{"formula": "CaO", "sg": "P42/mnm, #136", "xc": "HSE06 hybrid DFT", "calculated smallest direct gap [eV]": 4.503, "experiment": "CaO (Fm-3m): smallest direct gap = 7.08 eV (assigned to Γ though others put the least direct gap at X, at an unstated temperature)"}
{"formula": "chalcopyrite CdSnP2", "case": "shear strain of +6.75% between the [001] and [100] directions", "xc": "HSE06 hybrid DFT", "calculated smallest direct gap [eV]": 0.896, "energy relative to the unstrained cell [meV/atom]": 16.06, "shear stress [GPa]": 2.992, "experiment": "unstrained CdSnP2 (chalcopyrite, I-42d): band gap = 1.16 eV"}
{"formula": "BiScS3", "sg": "P21/m", "xc": "r2SCAN meta-GGA", "calculated smallest direct gap [eV]": 2.001}
{"formula": "Sr2ScNbO6", "sg": "Fm-3m", "case": "on the lattice of Ba2ScNbO6", "xc": "RS-DDH", "calculated smallest direct gap [eV]": 4.744}
{"formula": "NaLiS", "sg": "P4/nmm, #129", "xc": "HSE06 hybrid DFT", "calculated smallest direct gap [eV]": 4.214}
{"formula": "Ga2Al5P4As3", "sg": "R3m, #160", "xc": "HSE06 hybrid DFT", "calculated smallest direct gap [eV]": 2.220, "hole mass (harmonic mean over directions) [m_e]": 0.301}
{"formula": "CdMg4SeTe4", "sg": "I4/mmm, #139", "case": "at 4 gigapascals", "xc": "PBEsol0", "calculated smallest direct gap [eV]": 1.655}
{"formula": "Mg2Ga3AlO8", "sg": "R3m", "xc": "DD-r²SCANH", "calculated smallest direct gap [eV]": 6.610}
{"formula": "KNaCa2Cl2Br4", "sg": "Amm2", "xc": "TPSSh", "calculated smallest direct gap [eV]": 5.537}
{"formula": "chalcopyrite AgGaSe2", "case": "[110] axis strained uniaxially by +0.8%", "xc": "evGW0@r²SCAN", "calculated smallest direct gap [eV]": 1.374, "experiment": "unstrained AgGaSe2 (I-42d): band gap = 1.83 eV (direct)"}
{"formula": "Pb2GeTe2F2", "sg": "P-4m2, #115", "case": "using the Ba2GeTe2F2 cell parameters", "xc": "rSCAN", "calculated smallest direct gap [eV]": 0.714}
{"formula": "GaAl4P2As3", "sg": "I-4m2, #119", "case": "[110] axis strained uniaxially by +1.5%", "xc": "HISS", "calculated smallest direct gap [eV]": 2.494}
{"formula": "Cs2BaCd2Se4", "sg": "C2/m", "case": "+3.6% uniaxial strain along [100]", "xc": "DD-RSH-CAM", "calculated smallest direct gap [eV]": 3.100}
{"formula": "MgLa2HfO6", "sg": "R3, #146", "xc": "RS-DDH", "calculated smallest direct gap [eV]": 7.018}
{"formula": "B2NP", "sg": "P3m1, #156", "case": "at 16 gigapascals", "xc": "r2SCAN meta-GGA", "calculated smallest direct gap [eV]": 1.296}
{"formula": "Ag3PS4", "sg": "Pmn21, #31", "case": "-1% (100) biaxial strain", "xc": "r2SCAN meta-GGA", "calculated smallest direct gap [eV]": 1.605, "experiment": "unstrained Ag3PS4 (Pmn21): band gap = 2.43 eV (powder, diffuse reflectance)"}
{"formula": "Sn2S3Te", "sg": "P-3m1", "case": "+1% biaxial strain in the (0001) plane, other dimensions held", "xc": "rVV10", "calculated smallest direct gap [eV]": 0.454}
{"formula": "PtN2", "sg": "Pa-3", "xc": "DFT-LDA", "calculated smallest direct gap [eV]": 1.992}
{"formula": "KCuCl2", "sg": "R-3m", "case": "-1% biaxial strain in the (0001) plane", "xc": "DFT (PBEsol)", "calculated smallest direct gap [eV]": 3.282}
{"formula": "WF3", "sg": "C2/m, #12", "xc": "HSE06 hybrid DFT", "calculated smallest direct gap [eV]": 1.063}
{"formula": "LuNa2GaS4", "sg": "I-4, #82", "xc": "optB88-vdW+U", "calculated smallest direct gap [eV]": 3.089}
{"formula": "GaAl2N3", "sg": "Imm2, #44", "case": "using the ScAl2N3 cell parameters", "xc": "HSEsol", "calculated smallest direct gap [eV]": 3.961, "experiment": "GaAl2N3 (alloy, P63mc): band gap = 4.87 eV (film, optical transmittance and reflectance)"}
{"formula": "Al3As2Sb", "sg": "Cmc21, #36", "xc": "HSE06 hybrid DFT", "calculated smallest direct gap [eV]": 1.878}
{"formula": "Ti2SnS2Se4", "sg": "P3m1", "case": "on the lattice of Hf2SnS2Se4", "xc": "HISS", "calculated smallest direct gap [eV]": 1.247}
{"formula": "NaLiZrSe3", "sg": "C2/m, #12", "case": "-0.8% (001) biaxial strain", "xc": "HSE06 hybrid DFT", "calculated smallest direct gap [eV]": 2.088, "energy relative to the unstrained cell [meV/atom]": 0.861, "mean in-plane stress, positive in tension [GPa]": -0.779}
{"formula": "Ca2MgO3", "sg": "Immm", "xc": "CAM-B3LYP", "calculated smallest direct gap [eV]": 9.105}
{"formula": "H3OI", "sg": "R3m, #160", "case": "using the H3OBr cell parameters", "xc": "SCAN+rVV10", "remark": "doubtful: it relaxed to a cell whose proportions differ from the given one's by over 8%", "calculated smallest direct gap [eV]": 4.799}
{"formula": "SrAl2Te4", "sg": "I422, #97", "xc": "ωB97X", "calculated smallest direct gap [eV]": 6.606}
{"formula": "BeO", "sg": "F-43m, #216", "case": "(110) in-plane biaxial strain of +2%, no out-of-plane cell relaxation", "xc": "DD-RSH-CAM", "calculated smallest direct gap [eV]": 11.07, "experiment": "unstrained BeO (wurtzite, P63mc): band gap = 10.6 eV"}
{"formula": "In2TlAl2Sb5", "sg": "Imm2, #44", "case": "at 3 gigapascals", "xc": "optB86b-vdW", "remark": "doubtful: the gap is so narrow that the bands may be crossed or inverted", "calculated smallest direct gap [eV]": 0.108}
{"formula": "MgCdPb2N4", "sg": "I-4", "xc": "HSE06 hybrid DFT", "calculated smallest direct gap [eV]": 0.255}
{"formula": "TeO3", "sg": "R-3c", "xc": "HSE06 hybrid DFT", "calculated smallest direct gap [eV]": 2.948}